| compound | symmetry | expt. | theory | result |
|---|---|---|---|---|
| σ-Ni₂P₂O₇ | P2₁/c | volume 10.71 Å³/atom (diffraction) | r²SCAN+U | volume 10.4 Å³ per atom |
| VNi6Al | Fm-3m | - | r2SCAN | formation energy -0.32 eV per atom |
| Mo₅N₆ | P6₃/mcm | - | r²SCAN+rVV10 | density 8.21 g/cm³; cohesive energy 5.88 eV/atom; states at Fermi level 0.053 per eV per atom |
| MoAgCsS₄(100) | I-4 | - | r²SCAN+rVV10 | surface energy 0.21 J/m² |
| Ni4AlPSe4 | P-3m1 | - | r²SCAN+rVV10 | energy above competing phases 32 meV/atom |
| NaSr3RuO6 | R-3c | - | HSE06 | calculated band gap 2.93 eV |
| V₂PdMgO₆ | C2/c | - | r²SCAN+U | magnetic moment 0.00 μB per atom |
| LiAlC₂N₄ | Pbcn | - | HSE06 | calculated band gap 4.83 eV |
| Be2(BO3)(OH) | C2 | Be2(BO3)(OH) (Pbca): volume 8.27 Å³/atom (diffraction) | r²SCAN+rVV10 | volume 8.8 Å³ per atom |
| Ba2Fe3O6(O2) | I-42m | - | HSE06 | formation energy -1.97 eV per atom |
| RuPoBr6 | P-1 | - | r²SCAN+rVV10 | formation energy -0.43 eV per atom |
| Pd₂CaBaO₅ | P4/nbm | - | r2SCAN | magnetic moment 0.00 μB per atom |